{"formula": "Ag3In2Sn2", "sg": "C2/m, monoclinic", "case": "(110) face, 9.0 Å film", "xc": "r²SCAN+SOC", "density of states within about 0.2 eV of the Fermi level [states/eV per atom]": 0.348}
{"formula": "FeCo4", "sg": "I4/m", "case": "(101) surface, 7.6 Å film", "xc": "LDA", "density of states within about 0.2 eV of the Fermi level [states/eV per atom]": 1.565, "spin polarisation near the Fermi level [%]": -74.71, "largest spin moment on one atom [μB]": 2.750}
{"formula": "Rh5Pd", "sg": "P4/mmm, tetragonal", "case": "(110) face, 5.7 Å film", "xc": "PBEsol", "remark": "doubtful", "density of states within about 0.2 eV of the Fermi level [states/eV per atom]": 1.663}
{"formula": "TiNi3Al4", "sg": "I4/mmm", "case": "(100) surface, 9.7 Å film", "xc": "PBEsol", "density of states within about 0.2 eV of the Fermi level [states/eV per atom]": 0.838, "spin polarisation near the Fermi level [%]": -0.53, "largest spin moment on one atom [μB]": 0.269}
{"formula": "FeHgO", "sg": "C2/m, monoclinic", "xc": "PBEsol", "density of states within about 0.2 eV of the Fermi level [states/eV per atom]": 0.605, "spin polarisation near the Fermi level [%]": -40.00, "largest spin moment on one atom [μB]": 2.493}
{"formula": "CoCu2Al", "sg": "R3m, rhombohedral", "case": "(11-20) face, 6.5 Å film", "xc": "HSE06", "density of states within about 0.2 eV of the Fermi level [states/eV per atom]": 0.226, "spin polarisation near the Fermi level [%]": -9.13, "largest spin moment on one atom [μB]": 1.981}
{"formula": "LaAuAgGe2", "sg": "I-4m2, tetragonal", "case": "(100) face, 6.5 Å film", "xc": "PBEsol", "density of states within about 0.2 eV of the Fermi level [states/eV per atom]": 0.588}
{"formula": "Rh2InSn", "case": "slab cut parallel to the (100) plane, about 9 Å thick ({110} on the underlying cubic axes)", "xc": "vdW-DF3-opt1", "density of states within about 0.2 eV of the Fermi level [states/eV per atom]": 0.558}
{"formula": "MoAl4", "sg": "I4/m", "case": "(110) surface, 9.3 Å film", "xc": "HISS", "density of states within about 0.2 eV of the Fermi level [states/eV per atom]": 0.439}
{"formula": "Hf2PdNi3Al2", "sg": "P3m1", "case": "(11-20) surface, 6.1 Å film", "xc": "PBEsol", "density of states within about 0.2 eV of the Fermi level [states/eV per atom]": 0.877}
{"formula": "Co3Ga2Ge2", "sg": "Immm, orthorhombic", "case": "(100) face, 3.9 Å film", "xc": "HSE06", "density of states within about 0.2 eV of the Fermi level [states/eV per atom]": 0.399}
{"formula": "LaPt2Zn4", "sg": "P42/mnm, tetragonal", "case": "(001) face, 10.5 Å film", "xc": "WC", "remark": "doubtful", "density of states within about 0.2 eV of the Fermi level [states/eV per atom]": 0.500}
{"formula": "Al2VO5", "sg": "Cmcm, orthorhombic", "case": "(010) face, 9.3 Å film", "xc": "r²SCAN+D3(BJ)-ATM", "density of states within about 0.2 eV of the Fermi level [states/eV per atom]": 0.164, "spin polarisation near the Fermi level [%]": 100, "largest spin moment on one atom [μB]": 1.232}
{"formula": "Sc2As", "sg": "P4/nmm", "case": "(001) surface, 14.8 Å film", "xc": "PBEsol", "density of states within about 0.2 eV of the Fermi level [states/eV per atom]": 0.926}
{"formula": "LaYAgZn", "sg": "P4mm, tetragonal", "case": "(110) face, 5.1 Å film", "xc": "HISS+SOC", "density of states within about 0.2 eV of the Fermi level [states/eV per atom]": 0.971}
{"formula": "MoPtPdNi", "sg": "P4mm, tetragonal", "case": "(110) face, 3.8 Å film", "xc": "PBEsol", "density of states within about 0.2 eV of the Fermi level [states/eV per atom]": 1.382}
{"formula": "U3Si", "sg": "I4/mcm, tetragonal", "case": "(101) face, 9.7 Å film", "xc": "PBEsol", "density of states within about 0.2 eV of the Fermi level [states/eV per atom]": 2.601}
{"formula": "MnCoGe", "sg": "P63/mmc", "xc": "PBEsol", "density of states within about 0.2 eV of the Fermi level [states/eV per atom]": 0.800, "spin polarisation near the Fermi level [%]": -12.59, "largest spin moment on one atom [μB]": 2.392, "experiment": "ordered moment = 2.4 μB (hexagonal Ni2In-type, for Mn, NMR)"}
{"formula": "FeCoPtNi", "sg": "I-4m2, tetragonal", "case": "(100) face, 7.3 Å film", "xc": "HISS", "remark": "doubtful: the cells may be in different spin or electronic states, so their differences needn't come from the stated change", "density of states within about 0.2 eV of the Fermi level [states/eV per atom]": 0.272, "spin polarisation near the Fermi level [%]": -17.41}
{"formula": "CaBe2Ge2-type CeNi2As2", "xc": "HSE06", "density of states within about 0.2 eV of the Fermi level [states/eV per atom]": 0.524}
{"formula": "TiFeCuAl", "sg": "F-43m, cubic", "xc": "LDA", "density of states within about 0.2 eV of the Fermi level [states/eV per atom]": 0.788, "mean Fermi velocity [10⁵ m/s]": 3.211}
{"formula": "Ca3RhCu", "sg": "Pmmn, orthorhombic", "case": "(001) face, 12.9 Å film", "xc": "PBEsol", "density of states within about 0.2 eV of the Fermi level [states/eV per atom]": 0.414}
{"formula": "SrLaO4", "sg": "Cm, monoclinic", "case": "(010) face, 6.1 Å film", "xc": "PBEsol", "density of states within about 0.2 eV of the Fermi level [states/eV per atom]": 1.155}
{"formula": "Au4Cu3", "sg": "I4/mmm, tetragonal", "case": "(100) face, 7.3 Å film", "xc": "PBEsol", "density of states within about 0.2 eV of the Fermi level [states/eV per atom]": 0.318}